Computed values

With HSE06 hybrid DFT, we obtain for the (100) surface plane of Th2Pd2In (#127) (3.9 Å thin film) a work function of 3.19 eV.
Calculations on a (110) film of NbCu2 (around 10 Å thick, {100} surface in the parent cubic setting, substitutional Ag on the outermost Cu sites) with r2SCAN meta-GGA yield a density of states within about 0.2 eV of the Fermi level of 0.717 states/eV per atom.
With r2SCAN meta-GGA, we obtain for the (100) surface of Ca2CuO2Cl2 (I4/mmm) (9.6 Å film) (remark: doubtful) a work function of 4.53 eV.
Calculations on the (100) surface plane of CaMg2Cu4 (#140) (7.7 Å thin film) with HSE06 hybrid DFT yield a work function of 3.83 eV.
Calculations on HfTiAuN (#63) with TM yield a density of states within about 0.2 eV of the Fermi level of 0.318 states/eV per atom.
With PET-OMat-S (machine-learned potential), we obtain for PtNi3Al4 (I4/mmm) an energy of formation of -0.73 eV/atom.
Calculations on a neutral vacant Cu site (VCu) (site 4 of 7) in Pd2Cu13 (#2) (Cu-rich limit, 30-atom supercell) with r2SCAN meta-GGA yield a defect formation energy of 1.16 eV.
Calculations on TiAg4 (#71) with DFT (PBEsol) (remark: doubtful: it relaxed to a cell whose proportions differ from the given one's by over 8%) yield a density of states within about 0.4 eV of the Fermi level of 0.555 states/eV per atom, a shear modulus (Hill average) of 43.03 GPa, a Young's modulus (Hill average) of 115.9 GPa, a Poisson's ratio (Hill average) of 0.347, a longitudinal speed of sound in a polycrystal of 4.355 km/s and a transverse speed of sound in a polycrystal of 2.107 km/s.
With HISS, we obtain for Ti5Mo3 (#25) a density of states within about 0.4 eV of the Fermi level of 0.862 states/eV per atom.
With r²SCAN+D3(BJ), we obtain for a neutral vacant Bi site (VBi) (site 1 of 2) in Bi2Sb4SeTe8 (#156) (supercell size: 45 atoms) a mean outward shift of the defect site's first shell of neighbours of -0.058 Å and a largest shift of a host atom of 0.358 Å.
Experimentally, undoped SrCu2O2 (I41/amd) has a band gap of 3.3 eV. Calculations on Sr-site Zr (ZrSr) in SrCu2O2 (#141) (1-in-6 replacement) with HSE06 hybrid DFT yield a computed widest gap near the Fermi level of 1.002 eV and a computed gap between filled and empty levels of 1.002 eV.
With r2SCAN meta-GGA, we obtain for the (110) surface plane of MnRu2As (#225) (8.4 Å thin film) a work function of 4.52 eV.
With mBJ, we obtain for In3AlP2SbAs (Cm) a mean electron mass of 0.12 m_e.
With DFT (PBEsol), we obtain for NaHgSe (#12) (remark: doubtful: it relaxed to a cell whose proportions differ from the given one's by over 8%; without LO-TO splitting) a top optical phonon of 227 cm-1.
With DFT-LDA, we obtain for the (10-10) surface plane of Mg3Ir2RhGa3 (#189) (18.8 Å thin film) a density of states within about 0.2 eV of the Fermi level of 0.396 states/eV per atom.
Calculations on a sheet of HfSnSSe3 (Pm) (3 layers) with rVV10 yield a cleavage energy of 0.38 J/m2.
With DFT (PBEsol), we obtain for W2MoCrN4 (#187) a lowest optical phonon at the zone centre (negative if imaginary) of 80.31 cm⁻¹.
With HSE06 hybrid DFT, we obtain for the (11-20) surface of Ti4N3 (R-3m) (4.5 Å film) a density of states within about 0.2 eV of the Fermi level of 0.425 states/eV per atom.
Calculations on a neutral Sn antisite on the Sr site (SnSr) in Sr2Mg6Sn3 (#157) (supercell size: 33 atoms) with r2SCAN meta-GGA yield a density of states within about 0.4 eV of the Fermi level of 0.312 states/eV per atom.
With MS0, we obtain for a (100) film of KAuBr3 (thickness ≈ 11 Å, indices referred to the ordered cell, I substituted for the outermost Br) an electron affinity of 4.76 eV.
With r²SCAN+D3(BJ), we obtain for Mo3WSe4S4 (Cm) an energy of formation of -0.89 eV/atom.
With PET-OMat-S (machine-learned potential), we obtain for Hf2Ni4ZnAl (#164) a lowest optical phonon at the zone centre (negative if imaginary) of 94.76 cm⁻¹.
With N12, we obtain for In-site Pb (PbIn) (next to 3 Pd, 2 Pt and 6 Ti) in Ti2PtPdIn2 (#187) (1-in-12 replacement) (remark: doubtful: it includes the strain energy of another functional's geometry) a substitution energy of 0.77 eV.
Calculations on a neutral vacant Ga site (VGa) (site 2 of 4) in Ga4Al2P5As (#156) (supercell size: 36 atoms) with PBEsol+SOC (remark: doubtful) yield a net spin moment of the cell of 0.952 μB.